{"compound": "DyVO4", "space_group": "I41/amd", "method": "r2SCAN", "E_f [eV/atom]": -3.25}
{"compound": "ZnBi2F8", "space_group": "C2/m", "method": "r²SCAN+rVV10", "E_f [eV/atom]": -2.62}
{"compound": "Cd3Zn2SSe4", "space_group": "R3m", "method": "SevenNet-l3i5 (machine-learned potential)", "E_f [eV/atom]": -0.65}
{"compound": "ordered Sc0.4In0.2Al0.4N", "space_group": "I4mm, no. 107", "method": "PBEsol", "remark": "without LO-TO splitting", "ω_max(Γ) [1/cm]": 779}
{"compound": "NiNbP2", "space_group": "P63/mmc", "method": "HISS", "theoretical bandgap energy [eV]": 0.00}
{"compound": "Ag1 Ba1 In1 Mg2", "space_group": "I4mm, no. 107", "method": "LDA", "E_f [eV/atom]": -0.28}
{"compound": "Bi1 Ga2 Sr1", "space_group": "P4/mmm, no. 123", "method": "PET-MAD-S 1.6 (machine-learned potential)", "E_f [eV/atom]": -0.34}
{"compound": "Br1 Co1 O6 Sr1", "space_group": "P312, no. 149", "system": "+1% axial strain along [0001] at fixed cross-section", "method": "r2SCAN", "remark": "without LO-TO splitting", "ω_max(Γ) [1/cm]": 706}
{"compound": "Mg1 O3 Si1", "space_group": "R32, no. 155", "system": "at a pressure of 6 GPa", "experimental value": "Mg1 O3 Si1 (enstatite, Pbca) at ambient pressure: band gap = 8.8 eV (300 K, normal-incidence specular reflectance)", "method": "SCAN", "theoretical Eg (direct) [eV]": 6.626}
{"compound": "ordered CaSe0.25Te0.75", "space_group": "Cmmm, no. 65", "system": "+1.5% uniaxial strain parallel to [010]", "method": "PBEsol", "wavenumber of the lowest-lying optical phonon at the Brillouin zone centre (negative if imaginary) [1/cm]": 59.09, "direction-averaged optical dielectric constant": 6.628, "n_avg (long-wavelength limit, mean over directions)": 2.575}
{"compound": "ordered Sn0.125Ge0.25Si0.625", "space_group": "Pmm2, no. 25", "method": "r2SCAN", "cell length a [Å]": 3.977, "unit cell dimension b [Å]": 3.981, "lattice constant c [Å]": 11.31, "density [g/cm³]": 3.750, "nearest-neighbor distance averaged over all atoms [Å]": 2.420}
{"compound": "ordered Sr0.5Ca0.5HfN2", "space_group": "P4mm, no. 99", "system": "+1.6% isotropic strain within the (001) plane", "method": "HSE06", "theoretical bandgap energy [eV]": 2.57}
{"compound": "PbB2ZrS5O", "space_group": "P1", "method": "LDA", "mixing enthalpy with respect to R-3 PbB2ZrO6 and R-3 PbB2ZrS6 [meV/atom]": 2.180}
{"compound": "ordered CdSiP0.5Sb0.5As", "space_group": "C2, no. 5", "system": "+1% uniaxial strain parallel to [010]", "method": "HSE06", "remark": "without LO-TO splitting", "ω_max(Γ) [1/cm]": 459}
{"compound": "C1 N3 Nb2 W2", "space_group": "Pmm2, no. 25", "method": "SOGGA", "E_f [eV/atom]": -0.68}
{"compound": "ordered Mo0.5W0.5Pt4", "space_group": "P4/m, no. 83", "method": "OFR2", "mean atomic volume [Å³ per atom]": 15.1}
{"compound": "N4 Sc4 Ti1", "space_group": "I4/m, no. 87", "method": "PBEsol", "bulk resistivity at room temperature [micro-ohm cm]": 24.9}
{"compound": "C5 Si4 V1", "space_group": "P3m1, no. 156", "method": "HLE17", "DOS near EF (about ±0.2 eV) [states/eV per atom]": 0.123, "near-EF spin polarization [%]": 100, "largest atomic spin magnetic moment [μ_B]": 1.236}
{"compound": "ordered Sn0.5Ge0.5S0.25Te0.75", "space_group": "R3m, no. 160", "method": "LC-ωPBE", "theoretical Eg (direct) [eV]": 4.995}
{"compound": "ZrTiGe2O8", "space_group": "Immm", "system": "at 2.5 GPa", "method": "DD-r²SCANH", "theoretical bandgap energy [eV]": 3.89}
{"compound": "Mg2 O4 Si1", "space_group": "I-42d, no. 122", "system": "at a pressure of 6 GPa", "experimental value": "Mg2 O4 Si1 (forsterite, Pnma) at ambient pressure: band gap = 8.4 eV (single crystal)", "method": "DD-r²SCANH", "theoretical bandgap energy [eV]": 9.33}
{"compound": "H1 Li1 O3 Sc2", "space_group": "Immm, no. 71", "method": "HSE06", "mean atomic volume [Å³ per atom]": 8.6}
{"compound": "tetragonal zircon BiVO4", "space_group": "I41/amd, no. 141", "experimental value": "volume = 14.63 Å³/atom (diffraction)", "method": "SevenNet-l3i5 (machine-learned potential)", "mean atomic volume [Å³ per atom]": 14.8}
{"compound": "N3 Sc2 Ti1", "space_group": "Immm, no. 71", "method": "PBEsol", "mean atomic volume [Å³ per atom]": 10.4}
{"compound": "Be1 Ge2 Hg1 P4", "space_group": "I-4, no. 82", "method": "MACE-MPA-0 (machine-learned potential)", "elastic stiffness constant C44 [GPa]": 41.11, "Voigt-Reuss-Hill Poisson ratio ν_VRH": 0.310, "isotropic aggregate VP [km/s]": 4.845, "speed of sound (shear waves, polycrystal) [km/s]": 2.544, "Debye characteristic temperature from elastic data [K]": 311.3}
{"compound": "Hf1 Lu2 N3", "space_group": "P-3m1, no. 164", "method": "PBEsol", "theoretical bandgap energy [eV]": 0.00}
{"compound": "In1 K1 Se1", "space_group": "Cmcm, no. 63", "method": "r2SCAN", "Debye characteristic temperature from elastic data [K]": 196.9}
{"compound": "inverse Heusler Mn2NiGa", "space_group": "F-43m, no. 216", "experimental value": "a = 5.907 Å (X-ray diffraction)", "method": "r2SCAN", "density [g/cm³]": 7.258, "nearest-neighbor distance averaged over all atoms [Å]": 2.606, "cell length a [Å]": 6.019, "average Mn-site bond length (8 nearest neighbors) [Å]": 2.606}
{"compound": "ordered Cs0.5Rb1.5Se", "space_group": "P-4m2, no. 115", "method": "LDA", "E_f [eV/atom]": -1.11}
{"compound": "C1 Ga1 Mn2", "space_group": "C2/m, no. 12", "experimental value": "C1 Ga1 Mn2 (P63/mmc): ordered moment = 1.51 μB (film, 150 nm, for Mn, 300 K, neutron diffraction)", "method": "r2SCAN", "DOS near EF (about ±0.2 eV) [states/eV per atom]": 0.348, "average Fermi velocity [10⁵ m/s]": 3.967, "near-EF spin polarization [%]": -29.27, "largest atomic spin magnetic moment [μ_B]": 2.531}
{"compound": "Ba1 In2 N2 Pb1", "space_group": "Imma, no. 74", "method": "WC", "DOS near EF (about ±0.4 eV) [states/eV per atom]": 0.330}
{"compound": "Pb2SnSTe2", "space_group": "Imm2", "method": "TM", "mean atomic volume [Å³ per atom]": 30.2}